[r2SCAN+rVV10] RbTlMg3Te4 (P2): volume per atom = 34 Å³ per atom
[DFT (r2SCAN)] vuagnatite (CaAlSiO4(OH)): volume per atom = 9 Å³ per atom [observed: volume = 9.51 Å³/atom (diffraction)]
[DFT (r2SCAN)] LiCu2S2 (I-42d): volume per atom = 15 Å³ per atom
[DFT-PBEsol] SrNb2O6 (C2/m): volume per atom = 15 Å³ per atom [observed: SrNb2O6 (P21/c): volume = 13.18 Å³/atom (diffraction)]
[vdW-DF-cx] NbSCl (P-3m1): volume per atom = 19 Å³ per atom
[r2SCAN+rVV10] Ta3O7F (P2/c): volume per atom = 12 Å³ per atom
[r2SCAN+rVV10] TiBr2 (P-3m1): volume per atom = 26 Å³ per atom
[DFT (r2SCAN)] TbZnSbO (P4/nmm): volume per atom = 20 Å³ per atom